DFT results

compound; space group; functional; remark; result; experiment
BeAl2O4; Pnma; r2SCAN+D4; -; "lattice parameter a 9.378 Å; b-axis length 5.459 Å; unit-cell parameter c 4.412 Å"; a = 9.402, b = 5.475, c = 4.426 Å (diffraction, on the paper's own axes)
beta-Mg₂Si; -; revPBE; -; bulk modulus B 52 GPa; bulk modulus = 55 GPa (Voigt average from measured stiffnesses)
intermetallic LaCu₂; P6/mmm, no. 191; PET-OMATPES (a learned potential that was trained on r2SCAN), at its own relaxed structure and not DFT's; -; enthalpy of formation -0.21 eV/atom; -
Sr₂SnSe₅ (strontium tin selenide); P2₁2₁2, no. 18; BEEF-vdW; -; "lattice parameter a 12.334 Å; b-axis length 16.976 Å; unit-cell parameter c 8.806 Å"; a = 12.057, b = 16.583, c = 8.639 Å (293 K, diffraction, on the paper's own axes)
wadeite-type K₂O₉Si₄; -; MS2; -; "lattice parameter a 6.610 Å; unit-cell parameter c 9.531 Å"; a = 6.612, c = 9.51 Å (high-pressure phase K2SiSi3O9)
rutile F₂Mn; -; PBE; in its own antiferromagnetic order; magnetization M 0.00 μB/atom; -
orthorhombic CaO₃Zr; Pnma, no. 62; PBE; -; enthalpy of formation -3.29 eV/atom; formation enthalpy = -1765.2 kJ/mol (298 K)
B₆Ca₁₀Ge₁₆O₅₁; Pba2, no. 32; rVV10; -; enthalpy of formation -2.34 eV/atom; -
monoclinic NaS₂Sb; -; vdW-DF3-opt2; -; theoretical smallest direct gap 0.73 eV; NaS2Sb (alloy, Fm-3m): smallest direct gap = 2.0 eV (film, optical absorption)
Tl₃TaS₄ (thallium tantalum sulfide); I4̄3m, no. 217; vdW-DF2; -; theoretical smallest direct gap 2.37 eV; band gap = 2.7 eV (optical absorption edge)
pyrite-type OsS₂; -; PBE; -; volume 15.1 Å³/atom; volume = 14.79 Å³/atom (diffraction)
BaSrTi2O6; Fm-3m; r2SCAN0; -; lattice parameter a 7.851 Å; -